Formula & Symmetry & System & experiment & Theory & Remark & Calculated minimum direct energy gap [eV] \\
\hline
In2AlAs3 & P3m1, no. 156 & - & - & HSE06@PBE & - & 0.904 \\
tetragonal AgInSe2 & - & (110) surface, slab thickness = 4.3 Å & bulk AgInSe2 (I-42d): band gap 1.18 eV & HSEsol & - & 2.859 \\
Ru2GeSi & P2_1, no. 4 & - & RuSi0.5Ge0.5 (alloy, P213): band gap 0.2 eV (electrical transport) & HSE03 & doubtful: the step to a band edge, which was taken from another method's bands, may not hold here & 0.623 \\
MgZnTe2 & P3m1, no. 156 & (11-20) surface, slab thickness = 11.0 Å & - & HSE06@PBE & - & 2.911 \\
ZnSnCTe & R3m, no. 160 & (11-20) surface, slab thickness = 3.8 Å & - & revPBE & - & 1.495 \\
BaCa2S3 & P-3m1 & (11-20) surface, 4.1 Å film & - & HSE06@PBE & - & 3.735 \\
InTe & P-6m2 & sheet, 2 layers & InTe (P63/mmc): band gap 2.1 eV (film, 1 layer, scanning tunnelling spectroscopy) & PBE+D3(BJ) & - & 1.055 \\
PbSnO2 & Pmm2, no. 25 & 2D slab, 2-layer slab & - & HSE06 & - & 2.224 \\
GaSb & - & (110) surface, slab thickness = 10.8 Å & bulk GaSb (zincblende, F-43m): band gap 0.81 eV (4 K) & LDA & - & 0.654 \\
BiSb3Te6 & Cm, no. 8 & - & BiSb3Te6 (alloy, R-3m): band gap 0.17 eV (FTIR absorption edge) & r2SCAN+rVV10 & doubtful: the gap is so narrow that the bands may be crossed or inverted & 0.110 \\
GeC & P6_3/mmc, no. 194 & 2D slab, layer count 1 & - & HSE06 & - & 2.885 \\
low quartz (SiO2) & - & - & SiO2 (P42/mnm): optical gap 8.75 eV (single crystal, 290 K, optical absorption threshold) & r²SCAN & - & 6.884 \\